compound & space group & case & method & remark & result & measured \\
\hline
rhombohedral Ba$_{2}$PdLi & R3m, No. 160 & - & r2SCAN & - & density of states within about 0.2 eV of the Fermi level 0.953 states/eV per atom; mean Fermi velocity 2.955 10⁵ m/s & - \\
ZrPtIn & F-43m & - & PBEsol & - & formation energy -0.73 eV/atom & - \\
monoclinic TiVMoTe$_{6}$ & Cm, No. 8 & - & r²SCAN+rVV10 & - & formation energy -0.45 eV/atom & - \\
triclinic KGaGeSe$_{3}$S & P1, No. 1 & - & PBEsol & - & formation energy -0.65 eV/atom & - \\
hexagonal MoN$_{2}$ & P-6m2, No. 187 & at 5 GPa & r2SCAN & - & volume 9.3 Å³/atom & - \\
orthorhombic V$_{4}$ReMo$_{3}$ & Fmmm, No. 69 & - & OFR2 & - & density of states within about 0.2 eV of the Fermi level 0.672 states/eV per atom & - \\
cubic Lu$_{2}$Zr$_{2}$Se$_{7}$ & Fd-3m, No. 227 & - & HSE06 & - & formation energy -1.49 eV/atom & - \\
monoclinic SrV$_{2}$O$_{6}$ & C2/m, No. 12 & - & MACE-MPA-0 (machine-learned potential) & - & lowest optical phonon at the zone centre (negative if imaginary) 73.69 cm⁻¹ & - \\
cubic RuCu$_{3}$ & Pm-3m, No. 221 & - & SevenNet-0 (machine-learned potential) & - & shear modulus (Hill average) 50.13 GPa; Young's modulus (Hill average) 137.4 GPa; elastic constant C11 214.1 GPa; elastic constant C12 158.1 GPa; elastic constant C44 73.99 GPa; Poisson's ratio (Hill average) 0.370 & - \\
rhombohedral PbMnF$_{6}$ & R-3, No. 148 & - & HSEsol & - & largest spin moment on one atom 2.642 μB & - \\
tetragonal SrSiP & P4/nmm, No. 129 & - & vdW-DF-cx & doubtful: it includes the strain energy of another functional's geometry & formation energy -0.67 eV/atom & - \\
TaNO & C2/m & +2.4% biaxial strain in the (100) plane, other dimensions held & HSE06 & - & calculated band gap 3.02 eV & unstrained TaNO (C2/m): band gap = 2.03 eV (powder, optical) \\